Computed values

r2SCAN+SOC run on rhombohedral LaYBi₂ (R3̄m, no. 166), biaxial ε∥ = +0.5%, (101̄0) plane finished: V/N = 34.2 Å³/atom
PBEsol run on monoclinic NiTi (P2₁/m, no. 11) finished: V/N = 13.3 Å³/atom; vs measured: volume 13.73 Å³/atom (diffraction)
CHGNet 0.3.0 (machine-learned potential) run on tetragonal Pb₂TiNbO₆ (P4/mmm, no. 123) finished: V/N = 13.3 Å³/atom
r2SCAN run on orthorhombic Ta₃Fe₃Ni₃AlGa₂ (Imm2, no. 44) finished: V/N = 13.1 Å³/atom
OFR2 run on orthorhombic ScInZnSe₃ (Cmcm, no. 63), biaxial ε∥ = +2%, (010) plane finished: V/N = 24.4 Å³/atom
r2SCAN run on cubic Zr₆In₂N (Fm3̄m, no. 225) finished: V/N = 20.3 Å³/atom
PBEsol run on tetragonal AcSBr (P4/nmm, no. 129), -2.4% axial strain in the [001] direction finished: V/N = 30.3 Å³/atom
HSE06 run on YGe2 (P21/m) finished: V/N = 21.4 Å³/atom
Stillinger-Weber (force field) run on ZnSe (P42/mnm) finished: V/N = 25.2 Å³/atom; vs measured: ZnSe (F-43m): volume 22.55 Å³/atom (diffraction)
rSCAN run on cubic Au₂AgZn (Fm3̄m, no. 225), pressurized to 16 GPa finished: V/N = 15.1 Å³/atom
SevenNet-0+D3(BJ) (machine-learned potential) run on In2GaAsSb2 (P3m1) finished: V/N = 30.7 Å³/atom
r2SCAN run on tetragonal HfSc₃Ti₄P₄ (I4mm, no. 107) finished: V/N = 16.4 Å³/atom
PBEsol run on tetragonal AgAuIn₄ (P4/mmm, no. 123) finished: V/N = 23.4 Å³/atom
GFN1-xTB (tight binding) run on rhombohedral In₃AlP₃Sb (R3m, no. 160) finished: V/N = 25.7 Å³/atom
SCAN run on Sc2CuSi2 (P4/mbm) finished: V/N = 16.4 Å³/atom
r2SCAN run on hexagonal CuF₃ (P6₃22, no. 182), biaxial ε∥ = -2%, (101̄0) plane finished: V/N = 10.4 Å³/atom
r2SCAN run on t-ZrO₂ finished: V/N = 11.3 Å³/atom; vs measured: volume 11.16 Å³/atom (diffraction)
PBEsol run on monoclinic HgMgZnS₂Se (Pm, no. 6) finished: V/N = 23.3 Å³/atom
PBEsol run on tetragonal SrRuSn₃ (I4mm, no. 107) finished: V/N = 25.3 Å³/atom
r2SCAN run on rhombohedral CuAlTe₂ (R3m, no. 160) finished: V/N = 27.5 Å³/atom
PET-OMAD-S (machine-learned potential) run on tetragonal BaCaSe₂ (P4/mmm, no. 123) finished: V/N = 31.0 Å³/atom
PET-OMat-S (machine-learned potential) run on monoclinic SrCa₄CdSe₆ (C2/m, no. 12), biaxial ε∥ = -2.4%, (010) plane finished: V/N = 26.1 Å³/atom
MACE-MPA-0 (machine-learned potential) run on orthorhombic Ti₂V (Cmcm, no. 63) finished: V/N = 15.8 Å³/atom
vdW-DF run on full-Heusler NbFe₂Al, biaxial ε∥ = +2%, (110) plane finished: V/N = 13.8 Å³/atom
r2SCAN run on tetragonal Cu₂ZnBr₄ (P4̄2m, no. 111) finished: V/N = 25.2 Å³/atom
PBEsol run on tetragonal MgCdZn₂Se₄ (I4̄2m, no. 121) finished: V/N = 24.6 Å³/atom
SevenNet-l3i5 (machine-learned potential) run on hexagonal Sc₄InSnC₂ (P6̄m2, no. 187) finished: V/N = 18.6 Å³/atom
PET-OMat-S (machine-learned potential) run on Au4Zn3 (I4/mmm) finished: V/N = 16.8 Å³/atom
r2SCAN run on cubic InNbO₄ (F4̄3m, no. 216) finished: V/N = 29.5 Å³/atom; vs measured: InNbO4 (P2/c): volume 11.96 Å³/atom (diffraction)
r2SCAN run on monoclinic PbSnSSe (P2/m, no. 10), -1.5% axial strain in the [100] direction finished: V/N = 26.9 Å³/atom
rVV10 run on 6H-CdI2 (P3m1) finished: V/N = 36.6 Å³/atom; vs measured: CdI2 (R-3m): volume 35.47 Å³/atom (diffraction)
r2SCAN run on trigonal Ta₂TiMoP₄ (P3m1, no. 156) finished: V/N = 15.3 Å³/atom